Computed values

At the LAK level, the (110) surface of SnSSe in Imma (5.3 Å film) (remark: doubtful: it includes the strain energy of another functional's geometry) shows a surface energy of 0.30 J m⁻².

According to PET-OMat-S+D3(BJ) (machine-learned potential), monoclinic HfSn<sub>2</sub>S<sub>6</sub> (hafnium tin sulfide) in C2/m has an E<sub>f</sub> of -0.90 eV/atom.

At the PBE+D3(BJ) level, a neutral S vacancy (V<sub>S</sub>) (site 3 of 3) in monoclinic As2 S3 in C2/m (30-atom simulation cell, As-rich chemical potentials) shows a defect formation enthalpy ΔH<sub>f</sub> of 1.05 eV.

According to HSE06, a (11-20)-oriented surface of trigonal Al1 B1 N2 in P3m1 (4.3 Å thin film) has a calculated E<sub>gap</sub> of 3.09 eV.

According to PBEsol, orthorhombic W<sub>2</sub>CrMoO<sub>12</sub> (tungsten chromium molybdenum oxide) in Pmm2 (remark: doubtful: the cell and its end members may not have kept one structure) has a ΔH<sub>mix</sub> relative to WMoO<sub>6</sub> (Pmma) and WCrO<sub>6</sub> (Pmma) of 12.73 meV per atom.

According to PET-OMat-S (machine-learned potential), a (11-20)-oriented surface of trigonal Ga<sub>2</sub>AlP<sub>3</sub> (gallium aluminum phosphide) in P3m1 (7.7 Å thin film) has a surface energy of 0.79 J m⁻².

At the r2SCAN level, Fe-site Pt (Pt<sub>Fe</sub>) in tetrataenite (NiFe) (1/16 substitution) shows a density of states within about 0.4 eV of the Fermi energy of 0.555 states/eV per atom, a spin polarization ratio near the Fermi energy of -54.28 %, a net spin magnetization integrated over the cell of 53.7 μ_B and a maximum local spin moment of 2.965 μ_B.

At the PBE level, a (11-20)-oriented surface of rhombohedral Cl1 H1 Li2 in R-3m (15.0 Å thin film) shows an electron affinity (EA) of 1.82 eV.

Experimentally, C1 Li2 O3 (C2/c) has an optical gap of 7.5 eV (roughly, between 7.1 and 7.6 eV by the onset's assumed shape, at 295 K, by reflection electron energy loss spectroscopy). According to r2SCAN+D3(BJ), monoclinic C1 Li2 O3 in C2/m has a calculated E<sub>gap</sub> of 5.17 eV.

At the r2SCAN level, Co-site Ru (Ru<sub>Co</sub>) in rhombohedral Co<sub>3</sub>PdSi<sub>4</sub> (cobalt palladium silicide) in R3 (1/12 substitution) shows a density of states within about 0.4 eV of the Fermi energy of 0.305 states/eV per atom.

At the r2SCAN level, a neutral Ge vacancy (site 4 of 13) in Ge13Si in R3m (42-atom cell) shows a mean outward relaxation of the nearest neighbours around the defect of -0.306 Å and a largest displacement of a host atom of 0.365 Å.

According to r2SCAN, C-site As (As<sub>C</sub>) in tetragonal C1 Mo1 Si1 in I4mm (1/9 substitution) has a substitution energy E<sub>sub</sub> of -1.93 eV.

At the PBEsol level, a neutral Ni vacancy (V<sub>Ni</sub>) (next to 2 Co and 10 Ni) in orthorhombic CoNi<sub>3</sub> intermetallic in Cmmm (32-atom simulation cell) shows a density of states within about 0.4 eV of the Fermi energy of 1.343 states/eV per atom, a spin polarization ratio near the Fermi energy of -69.03 %, a net spin magnetization integrated over the cell of 28.13 μ_B and a maximum local spin moment of 1.725 μ_B.

At the PBEsol level, a (100)-oriented surface of melilite-type La<sub>2</sub>Si<sub>3</sub>N<sub>4</sub>O<sub>3</sub> (11.7 Å thin film) shows a calculated E<sub>g</sub> (direct) of 1.950 eV.

According to revTPSS, a sheet of SnGe3Se4 (remark: doubtful: it includes the strain energy of another functional's geometry) has a ΔE<sub>mix</sub> vs. isostructural 2D GeSe and 2D SnSe of 9.660 meV per atom.

According to MACE-MPA-0+D3(BJ) (machine-learned potential), Hf2GeSiO8 in I-4 has a volume per atom of 10.1 Å³/atom.

According to r2SCAN, CoNi2B3 in C2/m has a calculated E<sub>gap</sub> of 0.00 eV.

At the PBEsol level, Cu-site Ag (Ag<sub>Cu</sub>) in orthorhombic Au<sub>3</sub>CuNi<sub>2</sub>Sn<sub>2</sub> intermetallic in Amm2 (1/4 substitution) (remark: doubtful) shows a substitution energy E<sub>sub</sub> of 0.26 eV.

Experimentally, Fe (Im-3m) has a mean surface energy of 2.17 J/m². At the PW91 level, a (111)-oriented surface of bcc Fe in Im-3m (9.8 Å thin film) (remark: doubtful: it includes the strain energy of another functional's geometry) shows a surface energy of 2.93 J m⁻².

At the rigid-ion Morse (force field) level, SnGeSi2O8 in Imm2 (remark: doubtful: the cell and its end members may not have kept one structure) shows a ΔH<sub>mix</sub> relative to GeSiO<sub>4</sub> (I41md) and SnSiO<sub>4</sub> (I41md) of 14.52 meV per atom.

According to PBEsol, L21 Co<sub>2</sub>FeAl has a volume per atom of 11.1 Å³/atom.

According to LDA, a (10-10)-oriented surface of trigonal Sc<sub>2</sub>AlN<sub>3</sub> (scandium aluminum nitride) in P-3m1 (5.4 Å thin film) has an electron affinity (EA) of 3.56 eV.

As measured, RuTi (Pm-3m) has a volume of 14.42 Å³/atom (diffraction). According to PET-OMat-S (machine-learned potential), B2 RuTi in Pm-3m has a volume per atom of 14.6 Å³/atom.

As measured, ZnAl2Se4 (I-4) has a volume of 23.58 Å³/atom (diffraction). At the r2SCAN level, tetragonal ZnAl<sub>2</sub>Se<sub>4</sub> (zinc aluminum selenide) in I-4 shows a volume per atom of 24.2 Å³/atom.